{"compound": "HfNbMn2", "space_group": "Fm-3m", "method": "DFT-r2SCAN", "electronic density of states near the Fermi level (within about 0.4 eV) [states/eV per atom]": 0.724, "spin polarization near the Fermi level [%]": -55.77, "maximum spin magnetic moment on a single atom [Bohr magnetons]": 0.663}
{"compound": "chalcopyrite copper indium disulfide", "method": "HISS", "calculated widest gap in the density of states around E_F [eV]": 1.928, "calculated highest occupied to lowest unoccupied eigenvalue gap [eV]": 1.928, "expt.": "band gap 1.5 eV (optical absorption and thermoreflectance)"}
{"compound": "FeCo4", "system": "(0001) slab, slab thickness ca. 8 Å, Miller indices {111} referred to the underlying cubic lattice", "method": "rev-vdW-DF2+SOC", "magnetic moment per atom [Bohr magnetons per atom]": 1.93}
{"compound": "hexagonal UPt3", "system": "(10-10)-oriented surface, d_slab = 9.8 Å", "method": "MVS", "electronic density of states near the Fermi level (within about 0.2 eV) [states/eV per atom]": 0.622, "spin polarization near the Fermi level [%]": 24.01, "maximum spin magnetic moment on a single atom [Bohr magnetons]": 2.422}
{"compound": "TaW4Mo4", "space_group": "I4/mmm", "system": "(100)-oriented surface, d_slab = 14.2 Å", "method": "DFT-PBEsol", "calculated band gap [eV]": 0.00}
{"compound": "BaYAuTe3", "space_group": "Cmcm", "method": "rMS-RPBEl", "hole effective mass m_h* harmonically averaged over directions [m_0]": 0.279}
{"compound": "TiTaSi", "space_group": "P31m", "system": "neutral Ta_Ti, pure-element reservoirs, 27-atom supercell", "method": "SOGGA11", "remark": "doubtful: it includes the strain energy of another functional's geometry", "ΔE_f [eV]": 0.76}
{"compound": "Cs2PbF2Cl2", "space_group": "I4/mmm", "method": "DFT-r2SCAN", "hole effective mass m_h* harmonically averaged over directions [m_0]": 0.726}
{"compound": "Ti3MoCo2", "space_group": "P4/mmm", "system": "(101)-oriented surface, d_slab = 11.4 Å", "method": "EAM (force field)", "surface energy σ [J/m2]": 1.93}
{"compound": "HfTa4Si3", "space_group": "I4/mcm", "method": "DFT-r2SCAN", "electronic density of states near the Fermi level (within about 0.4 eV) [states/eV per atom]": 0.553}
{"compound": "TiV3", "space_group": "Cmcm", "system": "(001)-oriented surface, d_slab = 10.5 Å", "method": "vdW-DF-C09", "remark": "doubtful: it includes the strain energy of another functional's geometry", "surface energy σ [J/m2]": 2.69}
{"compound": "W2Mo5C7", "space_group": "P-6m2", "system": "Si_C (site 2 of 4), dopant: Si, 4.76%", "method": "DFT-HSE06", "electronic density of states near the Fermi level (within about 0.4 eV) [states/eV per atom]": 0.160}
{"compound": "Ca3Au6Si2Ge4", "space_group": "Fmm2", "method": "DFT-r2SCAN", "remark": "doubtful: it includes the strain energy of another functional's geometry", "formation energy from the elements [eV per atom]": -0.48}
{"compound": "SrSnO3", "space_group": "Cmcm", "system": "(110) surface, 6.1 Å film", "method": "HISS", "IP [eV]": 7.03, "expt.": "SrSnO3 (Pnma): ionisation energy 7.923 eV (film, 11 nm, in situ UPS)"}
{"compound": "zinc metavanadate", "space_group": "Amm2", "method": "DFT-PBEsol", "calculated widest gap in the density of states around E_F [eV]": 1.508, "calculated highest occupied to lowest unoccupied eigenvalue gap [eV]": 1.508, "expt.": "ZnV2O6 (C2/m): band gap 2.09 eV (powder, diffuse reflectance)"}
{"compound": "Mo3S5Te", "system": "I_S (site 3 of 5) in a sheet, 1 in every 15 substituted", "method": "DFT-HSE06", "remark": "doubtful", "calculated widest gap in the density of states around E_F [eV]": 0.826, "calculated highest occupied to lowest unoccupied eigenvalue gap [eV]": 0.826}
{"compound": "Sc4PtAu2Zn", "space_group": "R-3m", "system": "(11-20)-oriented surface, d_slab = 11.7 Å", "method": "DFT-r2SCAN", "calculated band gap [eV]": 0.00}
{"compound": "TiNbCN", "space_group": "I41md", "system": "(110)-oriented surface, d_slab = 6.1 Å", "method": "DFT-HSE06", "work function φ [eV]": 3.69}
{"compound": "Y6AsSb5", "space_group": "C2/m", "system": "neutral Y_Sb (site 2 of 3), simulation box of 36 atoms", "method": "r2SCAN+SOC", "electronic density of states near the Fermi level (within about 0.4 eV) [states/eV per atom]": 0.319}
{"compound": "Mn4FePtNi4", "space_group": "P4/m", "system": "(110) surface, 9.4 Å film", "method": "DFT-r2SCAN", "work function φ [eV]": 3.91}
{"compound": "Ba2Mg2ScBi4", "space_group": "C2/m", "method": "r2SCAN+SOC", "remark": "doubtful: it includes the strain energy of another functional's geometry", "formation energy from the elements [eV per atom]": -0.83}
{"compound": "wolframite-type nickel tungsten oxide", "system": "Au_Ni, 1 in every 4 substituted", "method": "r2SCAN+rVV10", "remark": "not the ground state", "net μ_spin per cell [Bohr magnetons]": 7, "maximum spin magnetic moment on a single atom [Bohr magnetons]": 1.684}
{"compound": "AgAl8", "space_group": "I4/mmm", "system": "(001)-oriented surface, d_slab = 8.0 Å", "method": "DFT-HSE06", "remark": "doubtful: it includes the strain energy of another functional's geometry", "surface energy σ [J/m2]": 1.02}
{"compound": "sillimanite (Al2SiO5)", "system": "Zn_Si, 1 in every 4 substituted", "method": "DFT-r2SCAN", "a [angstrom]": 7.773, "lattice parameter b [angstrom]": 5.819, "c-axis length [angstrom]": 7.546, "avg. dopant–NN distance (4 neighbors) [angstrom]": 1.857, "ΔV_atom/V_atom [%]": 2.731}